compound & space group & system & functional & remark & highest-frequency Γ mode without LO–TO splitting [1/cm] & measured \\
\hline
Cl$_{3}$Si & #148 & - & optPBE-vdW & without LO-TO splitting & 592 & - \\
silicon carbide & #44 & under 2 GPa & r2SCAN & without LO-TO splitting & 899 & SiC (3-layer polytype, F-43m) at ambient pressure: highest zone-centre phonon = 795 cm⁻¹ (Raman) \\
Ag$_{3}$BaZn & #107 & - & PET-OMat-S (machine-learned potential) & without LO-TO splitting & 150 & - \\
MnNiTaTi & #216 & -1% isotropic strain within the (001) plane & PBEsol & without LO-TO splitting & 265 & - \\
AuPd$_{2}$V & #123 & - & HISS+SOC & without LO-TO splitting & 282 & - \\
Hg$_{2}$MgS$_{6}$Zn$_{3}$ & #156 & - & r2SCAN & without LO-TO splitting & 388 & - \\
LaPdAs & P63/mmc & - & PBEsol & without LO-TO splitting & 211 & - \\
tantalum pentoxide & #65 & +3.6% isotropic strain within the (100) plane & PBEsol & without LO-TO splitting & 794 & - \\
calcium ferrate(VI) & #82 & in the CaRuO$_{4}$ lattice & PBEsol & without LO-TO splitting & 832 & - \\
CuCdAlS3 & Cm & - & r2SCAN & without LO-TO splitting & 470 & - \\
Ge$_{2}$PdPtZr$_{2}$ & #187 & - & PET-OMAD-S (machine-learned potential) & without LO-TO splitting & 238 & - \\
AgInLa$_{6}$Zn$_{4}$ & #139 & - & PBEsol & without LO-TO splitting & 138 & - \\
AgHSe & #39 & - & r²SCAN+D3(BJ) & without LO-TO splitting & 2355 & - \\
Cd$_{4}$Hg$_{3}$S$_{6}$Se & #160 & - & r2SCAN & without LO-TO splitting & 292 & - \\
lithium zirconium chloride & #148 & - & rVV10 & without LO-TO splitting & 335 & - \\
LiMgNaS$_{2}$ & #119 & - & PET-OMAD-S (machine-learned potential) & without LO-TO splitting & 432 & - \\